At the r2SCAN+rVV10 level, Mn2GeBr6 in No. 162 shows an average volume per atom of 27.5 Å3/atom. According to HSE06, BiBa4O6 in No. 167 has an average volume per atom of 19.0 Å3/atom. At the SevenNet-0 (machine-learned potential) level, Cs2PuO2Cl4 in C2/m shows an average volume per atom of 32.0 Å3/atom. As measured, Cs2PuO2Cl4 (C2/m) has a volume of 29.50 Å³/atom (141 K, diffraction). At the r2SCAN level, HfPbRb2Se4 in No. 2 (P-1 ordering) shows an average volume per atom of 30.3 Å3/atom. According to PBEsol, MoNbGe2 in P-6m2 (at 5 GPa) has an average volume per atom of 16.6 Å3/atom. At the PBEsol level, NbTi2SiGe5 in No. 5 (under 4 GPa pressure) shows an average volume per atom of 14.9 Å3/atom. At the optB88-vdW level, PdNiGe2 in P21/m (at 6 GPa) shows an average volume per atom of 15.0 Å3/atom. At the HSE06+D3 level, Al2Ga6Se5S3 in No. 156 shows an average volume per atom of 23.9 Å3/atom. At the HSE06 level, AuNi2InSn4 in P-3m1 (+1% biaxial strain in the (11-20) plane) shows an average volume per atom of 20.8 Å3/atom. At the SOGGA level, Al6Co5Pt in No. 65 (under 2 GPa pressure) shows an average volume per atom of 11.6 Å3/atom. At the r2SCAN level, Ga2Co4TaMg in No. 123 (+2.25% strain applied along the [110] axis) shows an average volume per atom of 12.6 Å3/atom. At the PET-MAD-S 1.6 (machine-learned potential) level, Y4Zn4AlPb in P4/m shows an average volume per atom of 22.2 Å3/atom.